Benchmark for LiNdP4O12 (C2/c)

### Density
| source | value | notes |
|---|---|---|
| expt. | 3.4 g/cm³ | monoclinic |
| expt. | 3.43 g/cm³ | monoclinic, from lattice constants |
| DFT-r2SCAN | 3.38 g/cm³ | calculated |

### Volume
| source | value | notes |
|---|---|---|
| expt. | 12.70 Å³/atom | diffraction |
| DFT-r2SCAN | 12.76 Å³/atom | calculated |